DFT-LDA run on SrCaTi2O6 (P4/mmm, No. 123) finished: unit-cell parameter a = 3.837 Å, c = 7.669 Å, calculated density = 4.699 g/cc, mean distance to the closest neighbouring atom = 2.069 Å
LDA (VWN) run on WPtS4 (P-6m2, No. 187) finished: mean density of states in a window of roughly ±0.2 eV centred on EF = 0.532 states/eV per atom
MACE-MPA-0 (machine-learned potential) run on Cu2CoGa (Fm-3m, No. 225) finished: formation energy = 0.05 eV atom⁻¹
GGA-PBE run on ReMoO6 (P4/mnc, No. 128) (remark: doubtful) finished: mean density of states in a window of roughly ±0.4 eV centred on EF = 0.142 states/eV per atom
GGA-PBEsol run on SnSi13 (R3), on the lattice of GeSi13 finished: elastic stiffness c33 = 195.2 GPa, elastic stiffness c44 = 52.37 GPa, Poisson's ratio (Voigt–Reuss–Hill average) = 0.259, longitudinal wave velocity of the polycrystalline aggregate = 7.923 km s⁻¹, transverse elastic wave velocity in the polycrystal = 4.518 km s⁻¹, Debye temperature (elastic) = 548.8 K
DFT-LDA run on Y2RuMnO6 (Fm-3m) finished: degree of spin polarisation around EF = -35.37 %, largest local spin magnetic moment μ_spin = 2.132 μ_B
HSE run on In5P2As3 (R3m, No. 160) finished: calculated direct band gap = 0.486 eV; vs measured: In5P2As3 (alloy, F-43m): band gap = 0.79 eV (film, 77 K, photoluminescence)
GGA-PBE run on Sr2GaTaO6 (C2/m) finished: formation energy = -2.77 eV atom⁻¹